| Compound | Symmetry | System | Method | Remark | Result | measured |
|---|---|---|---|---|---|---|
| barium hexafluoronickelate(IV) | R-3m, #166 | - | HSE06 | - | calculated minimum direct band gap 4.210 eV | - |
| TlSe-type InGaSe2 | I4/mcm | (100) surface, 8.1 Å film | HISS | - | calculated energy band gap 0.00 eV | - |
| Nb7B6S | P-1, #2 | long dopant–dopant distance | r2SCAN | - | electronic DOS in a window of about ±0.4 eV centered on the Fermi energy 0.363 states/eV per atom | - |
| Pt2NiCu9 | P-3m1, #164 | (0001)-oriented surface, 12.5 Å thick film | HSE06 | doubtful: it includes the strain energy of another functional's geometry | γ_surf 1.32 J m⁻² | - |
| Sc3PtGa5 | P-62m, #189 | (10-10)-oriented surface, 11.4 Å thick film | PET-OMat-S (machine-learned potential) | - | γ_surf 1.29 J m⁻² | - |
| Y2PdGa | Fm-3m | - | PBEsol | without LO-TO splitting | top zone-centre optical mode 160 cm⁻¹ | - |
| AgCu3 | Imma, #74 | - | PET-OMat-S (machine-learned potential) | - | compression modulus 123 GPa | - |
| UCu2As2 | P-3m1, #164 | (11-20)-oriented surface, 4.0 Å thick film | HSE12s | doubtful | calculated energy band gap 0.81 eV | - |
| Hf2ZrCoCu2Al3 | Amm2, #38 | (010)-oriented surface, 22.3 Å thick film | HSE06 | - | electronic DOS in a window of about ±0.2 eV centered on the Fermi energy 0.472 states/eV per atom | - |
| Sb6STe8 | Cm, #8 | - | MS0 | doubtful: it includes the strain energy of another functional's geometry | formation energy -0.10 eV per atom | - |
| montroydite (mercuric oxide) | Pnma, #62 | - | LDA | - | calculated energy band gap 1.06 eV | band gap 2.2 eV (at an unstated temperature) |
| Bi2InO4F | C2/m, #12 | (010)-oriented surface, 6.8 Å thick film | vdW-DF-cx | - | calculated energy band gap 2.20 eV | - |